Compound & Symmetry & Case & Functional & Remark & Result & expt. \\
\hline
ReOs (0001) surface & P6̄m2 & - & r2SCAN meta-GGA & - & surface energy 3.00 J/m2 & - \\
Tb₂NiGa & Amm2 & - & r2SCAN meta-GGA & - & bulk modulus 67 GPa & - \\
Lu₃BC₃ & Cmcm & - & r2SCAN meta-GGA & - & density 9.81 g/cm³; energy above competing phases -43 meV/atom; cohesive energy 6.64 eV/atom; states at Fermi level 0.11 per eV per atom & - \\
Nb₈Ni₂PdSb₄ & I4̄2m & Clᵢ & r2SCAN meta-GGA & with the framework broken & binding energy of one added Cl atom -1.45 eV & - \\
Si(CN2)2 & Pn-3m & - & r2SCAN meta-GGA & - & density 1.23 g/cm³; energy above competing phases 222 meV/atom; cohesive energy 5.79 eV/atom & - \\
sodalite-type C4A3 & - & temperature: 300, carriers: electrons, doping: 19 & r2SCAN meta-GGA & - & mobility of electrons at 300 K by AMSET along the second-best axis 33 cm²/(V s); share of polar phonons in the pure crystal's scattering of electrons at 300 K 93 %; rate at which polar phonons scatter electrons in the pure crystal at 300 K 103.3 per ps; mobility with 10¹⁹ electrons per cm³ at 300 K by AMSET 42 cm²/(V s); conductivity with 10¹⁹ electrons per cm³ at 300 K by AMSET 67 S/cm; peak power factor with electrons at 300 K by AMSET along the best axis 2.9 μW/(cm K²) & - \\
Ca₄CoO₆ & R3̄c & - & r²SCAN+U & - & density 3.95 g/cm³; energy above competing phases 20 meV/atom & - \\
zeta-Ti₄N₃ & - & - & r2SCAN meta-GGA & - & volume 10.7 Å³/atom & - \\
La₂Sn₂SiO₉ & C2/m & - & r2SCAN meta-GGA & - & density 6.08 g/cm³; energy above competing phases 40 meV/atom; cohesive energy 6.02 eV/atom & - \\
aluminium arsenide (AlAs) & - & - & r²SCAN+D4 & - & volume 22.7 Å³/atom & volume 22.67 Å³/atom (diffraction) \\
Zn₂SiTe₄ & I4̄ & - & r²SCAN+rVV10 & - & binding energy of a hydrogen-like donor 51.3 meV; orbital radius of a hydrogen-like donor 12.5 Å; static permittivity that screens a point charge 11.2 & - \\
Ga₇SbSi₈O₂₈ & P1 & - & r2SCAN meta-GGA & - & formation energy -2.50 eV/atom & - \\